Crystal  Symmetry  observed  Theory  ΔEf [eV atom⁻¹]
ZrBe2 intermetallic  I41/amd, tetragonal  -  r²SCAN  -0.14
Hg(HF)(OH)F  P21, monoclinic  -  r²SCAN+rVV10  -1.34
Ag3PO4  P-43n, cubic  formation enthalpy = -990 kJ/mol (cubic, 298 K)  r²SCANh  -1.25
calcium lead sulfide (Ca3PbS4)  P21/m, monoclinic  -  r²SCAN  -2.00
Nd10SiO4(AsO4)9  I-4, tetragonal  -  r²SCAN  -2.61
Cs2Ru8Ir4Al7Ge3Si2  I4/mmm, tetragonal  -  r²SCAN+rVV10  -0.62
B1 SrO  -  formation enthalpy = -592 kJ/mol (298 K, Kubaschewski thermochemical tables)  r²SCAN+rVV10  -3.04
GdFe15InSi15O48  P1, triclinic  -  HSEsol  -2.44
Hf6Rh7As3Te4  R3, rhombohedral  -  r²SCAN  -0.93
Ba4PbMo5O10F20  P1  -  r²SCAN  -3.00
VSbO5  P21  -  r²SCAN+U+rVV10  -1.90
MoSi2O6  C2/c, monoclinic  -  r²SCAN+U  -2.68